Simulation summary

hexagonal Mo3TiS8 [P-6m2] / r²SCAN+rVV10 / electronic density of states near the Fermi level (within about 0.4 eV): 0.139 states/eV per atom
Zr3Nb3C2N4 [P4mm] / PET-MAD-S 1.6 (machine-learned potential) / C44: 89.65 GPa
rhombohedral GaBi [R-3m] / PBE / electronic density of states near the Fermi level (within about 0.2 eV): 0.530 states/eV per atom
rocksalt KBr [Fm-3m] / CHGNet 0.3.0 (machine-learned potential) / V/N: 38 Å^3/atom [observed: volume 35.69 Å³/atom (diffraction)]
orthorhombic HfWTi2O8 [Pmmm] / PBE / magnetic moment per atom: 0.1 Bohr magnetons per atom
monoclinic TaNb2N3 [C2/m], P = 15 GPa / PBEsol / V/N: 10 Å^3/atom
HfSe2, sheet, +0.8% biaxial strain in its plane / PBEsol / E_strained − E_unstrained: 1.265 meV/atom / mean normal membrane stress (tension positive): 0.676 N/m
monoclinic CdZn5S3Se3 [Cm], under biaxial strain of -1% in the (001) plane / PBEsol / electron effective mass m*: 0.13 m_0
rhombohedral ordered AlP0.5As0.5 [R3m] / PBE / V/N: 22 Å^3/atom
trigonal ordered Cd0.5Zn0.5S0.5Se0.5 [P3m1] / PBE / minimum optical phonon frequency ω_min at the Γ point (imaginary modes negative): 47.65 cm^-1
natroxalate (NaCO2), +1% [010] uniaxial strain / WC / calculated smallest valence-to-conduction band gap at the same k-point: 3.327 eV
cubic RbW2O6 [Fm-3m] / PBEsol / electronic density of states near the Fermi level (within about 0.2 eV): 0.149 states/eV per atom
chalcopyrite BeSiN2, +0.8% [001] uniaxial strain / PBEsol / ε(0): 9
rhombohedral ordered Si0.5Ge0.5 [R-3m] / LDA / electron effective mass m*: 0.20 m_0
monoclinic ordered Rb0.5Na0.5HO [Pm], under biaxial strain of +3% in the (001) plane / SevenNet-0 (machine-learned potential) / V/N: 18 Å^3/atom
tetragonal LiPt6Pd [P4/mmm] / PET-OMat-S (machine-learned potential) / C44: 91.36 GPa